DFT results

Calculations on Be35ReO36 (space group Cm) with r²SCAN yield a heat of formation of -2.8 eV atom⁻¹.
Calculations on Pr₂Pt₃(1 3 0) surface (space group Cmce) with r²SCAN yield a surface energy γ of 1.2 J/m2.
Measurements on Li2VSiO5 (P4/nmm) find an ordered moment of 0.55 μB (powder, for V, 1.5 K, polarised neutron diffraction). With HSE, we obtain for Li2VSiO5 (space group P4/nmm) (remark: the magnetic order is undecided) a largest site-resolved magnetic moment of 0.70 μB, a magnetization of 0.00 T and a ferromagnetic stabilization energy relative to the lowest competing magnetic order of -1 meV per magnetic atom.
With r2SCAN+U, we obtain for Ca₁₆Cr₁₅O₄₂(SO₆) (space group P-1) (remark: the magnetic order is undecided) a largest site-resolved magnetic moment of 2.12 μB, a magnetization of 0.11 T and a ferromagnetic stabilization energy relative to the lowest competing magnetic order of -11 meV per magnetic atom.
With r²SCAN, we obtain for Ir₃Al₄(01-15) surface (space group R-3m) a surface energy γ of 1.9 J/m2.
Calculations on Y₂IrO₆ (space group P321) with r²SCAN yield a heat of formation of -2.5 eV atom⁻¹.
With RPA, on RPBE's structures, we obtain for HfTa₃C₄(1 0 0) surface (space group Pm-3m) (sites: 1) an E_ads(H) from the RPA of 0.05 eV.
Calculations on MgZn4Se5 (space group P3m1) with r²SCAN yield an average volume per atom of 23 Å³ per atom.
With HSE, we obtain for La₂₄Al₇MoO₄₈ (space group Cm) (remark: the magnetic order is undecided) a largest site-resolved magnetic moment of 1.15 μB and a magnetization of 0.03 T.
With r²SCAN, we obtain for LaCu₄Al₂ (space group Pnma) an average volume per atom of 16 Å³ per atom.
With r2SCAN+rVV10, we obtain for NbSeS (space group R3m) a calculated E_gap of 0.2 eV.
With r²SCAN, we obtain for Zr12TiSn3O32 (space group I-43m) a heat of formation of -3.3 eV atom⁻¹.
Calculations on chalcopyrite MgGeAs₂ with HSE06 with spin-orbit coupling where it matters, averaged at 300 K, over all directions yield a HSE06 mean hole effective mass mh* of 0.34 m_0.
Calculations on LaSbO₄ (space group P2₁/c) with r²SCAN yield a shallow-donor binding energy in the hydrogenic effective-mass approximation of 50.4 meV, an aB* of a hydrogen-like donor of 9.6 Å and an effective static dielectric constant seen by a point charge of 15.1.
With r2SCAN+rVV10, we obtain for PbUF6 (space group Fm-3m) a heat of formation of -3.4 eV atom⁻¹.
Calculations on AcSc₁₁Al₁₂N₂₄ (space group Pm) with r²SCAN yield an incompressibility of 165 GPa.
With G₀W₀@r2SCAN (with r2SCAN's spin-orbit coupling added), we obtain for InSiSe₃ (space group R-3) a calculated minimum direct band gap (G0W0+SOC) of 2.19 eV and a calculated G₀W₀+SOC gap difference Eg(direct) − Eg(fundamental) of 0.31 eV.
Calculations on Sr3Al3N5 (space group P-1) with a calculation of effective masses (r2SCAN on HSE06's structure, without spin-orbit coupling) yield an absolute CBM offset between spin channels of 0.00 eV, an energy separation to the next conduction band at the CBM of 1.06 eV, a minimum splitting between the top two valence bands near the VBM of 0.10 eV, a smallest principal effective mass of holes of 1.45 m_0, a highest hole effective mass in any crystal direction of 5.70 m_0 and a splitting between the spin-up and spin-down valence band maxima of 0.00 eV.
With r²SCAN, we obtain for In2Cr3O8 (space group C2/m) a shear modulus of elasticity of 67 GPa and a tensile modulus of 180 GPa.
With r²SCAN, we obtain for Hf₄SiN₂H (space group Cmcm) a calculated E_gap of 0.0 eV.
With r²SCAN, we obtain for the (103) surface of Fe2RhPt4Cu (space group P4mm) a surface energy γ of 2.0 J/m2.
With r²SCAN, we obtain for the (120) surface of YP5 (space group P21/m) a surface energy γ of 0.8 J/m2.
Calculations on SrSc₁₇B₃₆ (space group R-3m) with r²SCAN yield a net magnetization of 0.0 μB/atom.
With r²SCAN, we obtain for a neutral Co vacancy in Fe2Co3Ge (space group P-3m1) (Co-rich) an E_form of 1.1 eV.